Rb₂Se (rubidium selenide) [No. 43] (on the lattice of Cs2Se) was studied in DFT-HSE06, where its calculated band gap equals 2.2 eV. Within HSE06+D3, ZrSe₂ (zirconium diselenide) [No. 166] (+1.5% biaxial strain in the (0001) plane) is found to have a calculated band gap of 1.1 eV. In the lab, unstrained ZrSe2 (P-3m1) shows a band gap of 1.12 eV (single crystal, optical absorption). Mg3Cu2In [P4/mmm] (-1.5% biaxial strain in the (001) plane) was studied in DFT-r2SCAN, where its calculated band gap equals 0.0 eV. BaAl2O4 [P6322] (+1.5% uniaxial strain along [1-100], other dimensions held) was studied in B3LYP+SOC, where its calculated band gap equals 5.8 eV. Measurements on unstrained BaAl2O4 (P63) find a band gap of 5.8 eV (approximate). InCu₅ [No. 187] was studied in optPBE-vdW, where its calculated band gap equals 0.0 eV. Within DFT-HSE06, macedonite (lead titanate) (+2% biaxial strain in the (110) plane, other dimensions held) is found to have a calculated band gap of 3.1 eV. AgAuMgLa [No. 160] was studied in MS-PBEl, where its calculated band gap equals 0.0 eV. Hf2Ta2C3N [Pmmm] was studied in DFT-HSE06, where its calculated band gap equals 0.0 eV.